First-principles data

Calculations on cubic NaF in F4̄3m, #216 with LDA yield a mean atomic volume of 15 A^3/atom. When NaF (Fm-3m) is measured, the volume is 12.49 Å³/atom (341 K, diffraction). With r2SCAN, we obtain for rhombohedral NbAgS₃ in R3c, #161 a mean atomic volume of 21 A^3/atom. With PET-MAD-S 1.6 (machine-learned potential), we obtain for orthorhombic AlCsSeTe in Fmmm, #69 (+3% uniaxial strain along [010]) a mean atomic volume of 35 A^3/atom. Calculations on monoclinic SnMgO₂ in Pm, #6 (at 2.5 GPa) with PBE+D3(BJ) yield a mean atomic volume of 15 A^3/atom. With PET-OMat-S (machine-learned potential), we obtain for MoTiC2 in P63mc (at 6 GPa) a mean atomic volume of 12 A^3/atom. Calculations on rhombohedral Ga₅P₃As₂ in R3m, #160 (-2.25% biaxial strain in the (0001) plane) with PET-MAD-S 1.6 (machine-learned potential) yield a mean atomic volume of 20 A^3/atom. Calculations on rhombohedral SnGeCS in R3m, #160 (at 16 GPa) with PBE yield a mean atomic volume of 17 A^3/atom. Calculations on tetragonal Cd₂Hf₃Ca₃C₂ in P4̄m2, #115 with r2SCAN yield a mean atomic volume of 21 A^3/atom. With PET-OMat-S (machine-learned potential), we obtain for Hf4In2CN in P-3m1 a mean atomic volume of 17 A^3/atom. With PBE+D3(BJ), we obtain for MgCdTe2 in P-4m2 (+1.2% uniaxial strain along [001]) a mean atomic volume of 34 A^3/atom. Calculations on rhombohedral GaInSc₂O₆ in R3, #146 with LDA yield a mean atomic volume of 11 A^3/atom. With PBE+D2, we obtain for trigonal SbTe in P3̄m1, #164 a mean atomic volume of 32 A^3/atom. With PBEsol, we obtain for monoclinic VNbO₅ in Cm, #8 (+1.5% biaxial strain in the (001) plane) a mean atomic volume of 13 A^3/atom. With PBE, we obtain for tetragonal CaNa₄Te₂Cl₂ in I4/mmm, #139 a mean atomic volume of 29 A^3/atom. Calculations on monoclinic Mo₅WN₆ in C2/m, #12 with PET-OMAD-S (machine-learned potential) yield a mean atomic volume of 10 A^3/atom. With EAM (force field), we obtain for orthorhombic CoFe₇ in Cmmm, #65 a mean atomic volume of 12 A^3/atom. With PET-MAD-S 1.6 (machine-learned potential), we obtain for trigonal AlInN₂ in P3m1, #156 (+2% biaxial strain in the (10-10) plane) a mean atomic volume of 13 A^3/atom. Calculations on R8 Ge (+1% biaxial strain in the (0001) plane) with Tersoff (force field) yield a mean atomic volume of 22 A^3/atom. Experimentally, unstrained Ge (Fd-3m) has a volume of 22.63 Å³/atom (diffraction). Calculations on lonsdaleite (C) (-0.8% biaxial strain in the (0001) plane) with LCBOP (force field) yield a mean atomic volume of 6 A^3/atom. Measurements on unstrained C (P63/mmc) find a volume of 5.56 Å³/atom (diffraction). With rev-vdW-DF2, we obtain for trigonal ReTaS₂Te₂ in P3m1, #156 a mean atomic volume of 22 A^3/atom. Calculations on orthorhombic AuCuClI in Pmm2, #25 with vdW-DF-cx yield a mean atomic volume of 27 A^3/atom. With PET-OMat-S (machine-learned potential), we obtain for rhombohedral Zr₄HfN₅ in R3̄m, #166 (-1% biaxial strain in the (0001) plane) a mean atomic volume of 12 A^3/atom. Calculations on stannite-type ZnCu₂SiTe₄ with r2SCAN yield a mean atomic volume of 27 A^3/atom. With MS2, we obtain for tetragonal BaTiO3 in P4mm a mean atomic volume of 13 A^3/atom. As measured, BaTiO3 (P4mm) has a volume of 12.86 Å³/atom (diffraction).